[SevenNet-0 (machine-learned potential)] Ba2Hf2O5S (I4/mmm, no. 139): average volume per atom = 16 Å³ per atom
[PET-OMat-S (machine-learned potential)] Pd2AgAu (Fm-3m, no. 225): average volume per atom = 17 Å³ per atom
[DFT (PBE)] YScIn2N4 (Cm), +1% biaxial strain in the (100) plane: average volume per atom = 13 Å³ per atom
[GFN1-xTB (tight binding)] In2Al2P3As (R3m, no. 160): average volume per atom = 24 Å³ per atom
[DFT (PBE)] CO2 (P3221): average volume per atom = 7 Å³ per atom [measured: CO2 (Pa-3): volume = 14.82 Å³/atom (150 K, diffraction)]
[AM05] LaScN2 (P4/mmm, no. 123): average volume per atom = 15 Å³ per atom
[DFT (PBEsol)] PbSi3C2Ge2 (P3m1, no. 156): average volume per atom = 16 Å³ per atom
[DFT (r2SCAN)] zinc-blende SiGe (F-43m, no. 216): average volume per atom = 21 Å³ per atom